We ran SevenNet-0+D3(BJ) (machine-learned potential) on MgGeTi2O6 (space group R3, No. 146) ((11-20) plane strained biaxially by -3%) and found that its volume is 11 Å³/atom.
We ran PBEsol on RuWCN (space group P6_3mc, No. 186) and found that its volume is 10 Å³/atom.
We ran rSCAN on YScN2 (space group P4/mmm, No. 123) and found that its volume is 13 Å³/atom.
We ran RPBE on Rb2HfF6 (rubidium hexafluorohafnate(IV)) (space group P-3m1, No. 164) and found that its volume is 20 Å³/atom. In experiments on it, the volume is 17.43 Å³/atom (diffraction).